Calculated properties

| Formula | Space group | Case | lab value | Theory | V/N [Å3/atom] |
|---|---|---|---|---|---|
| SrLi₂SiTe₄ | I4̄2m, tetragonal | biaxially strained by +0.8% in the (001) plane | - | DFT-PBEsol | 29.1 |
| ordered ReS₁.₅Se₀.₅ | Pm, monoclinic | - | - | DFT (LDA) | 17.7 |
| chromium germanide CrGe₂ | Fmmm, orthorhombic | - | - | optB88-vdW | 14.4 |
| cadmium carbodiimide (CdCN₂) | I4̄m2, tetragonal | - | CdCN2 (R-3m): volume = 13.10 Å³/atom (diffraction) | DFT (r2SCAN) | 16.7 |
| α-perfluoromethane | C2/c, monoclinic | - | volume = 13.28 Å³/atom (diffraction) | PET-OMAD-S+D3(BJ) (machine-learned potential) | 14.8 |
| scandium yttrium aluminum nitride Sc₃YAlN₅ | I4mm, tetragonal | - | - | PET-MAD-S 1.6 (machine-learned potential) | 11.6 |
| ordered Zr₀.₅Ti₀.₅Zn₂ | F4̄3m, cubic | biaxially strained by +0.75% in the (001) plane | - | PET-OMat-S (machine-learned potential) | 16.2 |
| Ta-V compound Ta₅V | P4/mmm, tetragonal | - | - | MACE-MPA-0 (machine-learned potential) | 17.5 |